Computed values

| crystal | space group | case | functional | remark | result | expt. |
|---|---|---|---|---|---|---|
| Ga4Te2SeS | P3m1 | (0001) in-plane biaxial strain of -2.4% | PBE+D3(BJ) | - | volume 26 Å³ per atom | - |
| Y2Ga3N5 | Immm | - | PBEsol | - | lowest optical phonon at the zone centre (negative if imaginary) -333.3 cm⁻¹ | - |
| BiSbS3 | Pnma | - | r2SCAN+rVV10 | doubtful: it includes the strain energy of another functional's geometry | formation energy -0.4 eV per atom | - |
| WTi2 | I4/mmm | -0.75% biaxial strain in the (001) plane | PBEsol | - | density of states within about 0.2 eV of the Fermi level 1.676 states/eV per atom; mean Fermi velocity 2.803 10⁵ m/s; energy relative to the unstrained cell 1.201 meV/atom; mean in-plane stress, positive in tension -1.629 GPa | - |
| Se | P3121 | (0001) in-plane biaxial strain of -2.4% | HSE06@PBE | - | calculated band gap 0.8 eV | unstrained Se (hexagonal selenium, P3121): band gap = 1.8 eV (quoted experimental value) |
| Mg6SnS4Te3 | Immm | +0.5% biaxial strain in the (001) plane | PBEsol | - | longest distance from Mg to its first shell of neighbours 2.968 Å; strain normal to the (001) plane -0.290 % | - |
| RuPdNi2Ge4 | Pm | - | PBE | - | volume 15 Å³ per atom | - |
| WMoSe3Te | P3m1 | under uniaxial strain of -4.5% in the [1-100] direction, other dimensions fixed | PBE+D3(BJ) | - | mean distance to the nearest neighbour 2.536 Å; shortest distance from W to its first shell of neighbours 2.507 Å; longest distance from W to its first shell of neighbours 2.711 Å | - |
| hexagonal diamond Si | P63/mmc | +3.6% biaxial strain in the (0001) plane | SevenNet-0 (machine-learned potential) | - | lowest optical phonon at the zone centre (negative if imaginary) 134.2 cm⁻¹ | - |
| MgZn2O3 | Pmm2 | - | PBE | - | volume 12 Å³ per atom | - |
| TaVSe5 | I4mm | - | PET-OMat-S (machine-learned potential) | - | volume 38 Å³ per atom | - |
| cubic AlN | F-43m | uniaxially strained by +1% along [001] | PBE | - | calculated smallest direct gap 3.949 eV | AlN (F-43m): smallest direct gap = 5.93 eV (film, spectroscopic ellipsometry) |